DFT results

crystal, symmetry, case, functional, result, expt.
C15 ZrCo2, Fd-3m, spin-unpolarized, DFT-PBE, volume 13.7 A^3/atom, ZrCo2 (Fd-3m): volume = 13.89 Å³/atom (diffraction)
Zr2H3, Ia-3d, -, DFT-PBEsol, density 6.11 g cm⁻³; N(E_F) 0.31 per eV per atom, -
CuMnF4, P-1, species: H2O, r2SCAN+rVV10, energy liberated on incorporation of H2O 0.82 eV per molecule; gravimetric H2O uptake in the first step 18.5 %, -
MgSiSe3, I-42d, -, r2SCAN+rVV10, magnetization M 0.00 μB/atom, -
MnFeN2, P-4m2, -, DFT-r2SCAN, largest site-resolved magnetic moment 3.21 μ_B; spontaneous magnetization 0.27 T; magnitude of the spin polarization at the Fermi level 86 %, -
CsVI3, P63/mmc, -, r2SCAN+rVV10, volume 38.0 A^3/atom, volume = 38.72 Å³/atom (diffraction)
Lu2Co12P7, P-6, -, DFT-r2SCAN, density 8.71 g cm⁻³; formation energy ΔE_cp relative to the most competing phases 1 meV per atom; cohesive energy per atom 4.97 eV atom⁻¹; N(E_F) 0.37 per eV per atom, -
caesium tetrafluoroborate, I41/amd, -, r2SCAN0, magnetization M 0.00 μB/atom, -
SbAsO4, P21/m, -, DFT-PBE, density 4.30 g cm⁻³; formation energy ΔE_cp relative to the most competing phases -9 meV per atom; cohesive energy per atom 4.27 eV atom⁻¹, -
Na7LiO4, Pm, -, DFT-r2SCAN, E_form -1.36 eV atom⁻¹, -
Ni3Sb4O6F6, I-43m, -, DFT-PBE, E_form -1.52 eV atom⁻¹, -
Au3Zn, P4/mbm, -, DFT-r2SCAN, theoretical bandgap 0.00 eV, -
Ra2BaTeO6, R-3, -, DFT-r2SCAN, density 7.66 g cm⁻³; cohesive energy per atom 4.86 eV atom⁻¹, -
Ba7O2(O2)5, I4mm, -, DFT-r2SCAN, formation energy ΔE_cp relative to the most competing phases 19 meV per atom, -
Ag3Au5Se4, P1, -, DFT-PBEsol, E_form -0.01 eV atom⁻¹, -
LuRuB4, P-62m, -, DFT-PBE, magnetization M 0.00 μB/atom, -